Crystal; Symmetry; Theory; Result; experimental value
Cd3As2; I41/acd; BEEF-vdW; mean atomic volume 27.6 Å³/atom; volume = 25.36 Å³/atom (100 K, diffraction)
BaIrO3; Pm-3m; r2SCAN+rVV10; lattice parameter a 4.012 Å; a = 4.101 Å (diffraction)